When ordered Mg₀.₂₅Cd₀.₂₅Zn₀.₅Te (No. 115) is calculated with DFT (PBE), the E_f is -0.55 eV atom⁻¹. When InAlGaScO₆ (No. 146) (+1.5% uniaxial deformation along [0001], cell otherwise fixed) is calculated with SevenNet-0+D3(BJ) (machine-learned potential) (remark: without LO-TO splitting), the highest optical phonon frequency at Γ is 646 cm⁻¹. We ran HSE06 hybrid DFT on ordered Rb₀.₅K₀.₅HoS₂ (No. 12) and found that its net spin moment is 1.00 μB per atom. When ordered MoS₀.₂₅Se₀.₂₅Te₁.₅ (No. 156) is calculated with rev-vdW-DF2, the E_f is -0.37 eV atom⁻¹. When Au (Fm-3m) is calculated with DFT (PBE), the N(E) within ~0.2 eV of EF is 0.292 states/eV per atom, the mean magnitude of the group velocity on the Fermi surface is 13.25 10⁵ m/s, the polycrystalline shear modulus in the Voigt-Reuss-Hill approximation is 18.91 GPa, the isotropic Young's modulus in the Voigt–Reuss–Hill (VRH) scheme is 54.31 GPa, the single-crystal elastic constant C11 is 155.6 GPa and the single-crystal elastic constant C12 is 133.6 GPa. Experiment gives Au (Fm-3m) a shear modulus of 28 GPa (fcc, polycrystal), a Young's modulus of 81 GPa (hard), a C11 of 187 GPa (single crystal, 298 K) and a C12 of 157 GPa (fcc, single crystal, 298 K). When CoPtNi6Si8 (Pm) is calculated with PET-OMat-S (machine-learned potential), the bulk modulus K is 170 GPa. When Ni₅CoFeMn (No. 25) (+1% (001) biaxial strain, out-of-plane dimension fixed) is calculated with MACE-MPA-0 (machine-learned potential), the total energy per atom referenced to zero strain is 2.831 meV/atom and the average in-plane stress (tensile positive) is 3.910 GPa. When VWO₄ (No. 65) (uniaxially strained by +0.5% along [010]) is calculated with DFT (PBE), the N(E) within ~0.2 eV of EF is 0.438 states/eV per atom, the spin polarization around the Fermi energy is 59.06 %, the largest on-site spin moment is 1.680 μB, the total energy per atom referenced to zero strain is 0.250 meV/atom and the uniaxial tensile stress (negative in compression) is 1.904 GPa. When a free-standing 2D crystal of ordered Hf₀.₅Ti₀.₅Te₃ is calculated with HSE06 hybrid DFT, the computed energy gap is 0.00 eV. When LiZnN (F-43m) (+1.6% biaxial strain in the (110) plane, other dimensions held) is calculated with GW (G₀W₀@PBE), the computed energy gap is 1.19 eV. As measured, unstrained LiZnN (F-43m) has a band gap of 1.98 eV (photoacoustic spectroscopy). We ran GW (G₀W₀@PBE) on ordered W₀.₅Mo₀.₅S₂ (No. 164) and found that its computed energy gap is 1.33 eV. In the lab, W0.5Mo0.5S2 (alloy, P63/mmc) shows a band gap of 1.4 eV (photoluminescence at ambient conditions). We ran r2SCAN meta-GGA on MgCoPb₂O₄ (No. 123) (remark: doubtful: it includes the strain energy of another functional's geometry) and found that its E_f is -1.15 eV atom⁻¹. When TaNb2C3 (C2/m) (C2/m order with 50% unlike pairs) is calculated with DFT (PBEsol), the N(E) within ~0.4 eV of EF is 0.434 states/eV per atom and the energy measured from that of the C2/m ordering with an unlike-pair fraction of 44% is -0.404 meV/atom. When ordered CdS₀.₅Se₀.₅ (No. 156) is calculated with SevenNet-0 (machine-learned potential), the polycrystalline shear modulus in the Voigt-Reuss-Hill approximation is 14.29 GPa, the isotropic Young's modulus in the Voigt–Reuss–Hill (VRH) scheme is 38.95 GPa, the single-crystal elastic constant C11 is 67.08 GPa, the single-crystal elastic constant C12 is 40.21 GPa, the single-crystal elastic constant C13 is 34.24 GPa and the single-crystal elastic constant C33 is 75.14 GPa. When ordered Sn₀.₂Si₀.₁Ge₀.₇C (No. 5) ([100]–[001] shear strain: +1.5%) is calculated with DFT (PBE), the computed Eg (direct) is 1.404 eV. We ran PBEsol+U on ordered PbHf₀.₅Ti₀.₅O₃ (No. 99) (remark: doubtful) and found that its electron effective mass is 0.89 m_0.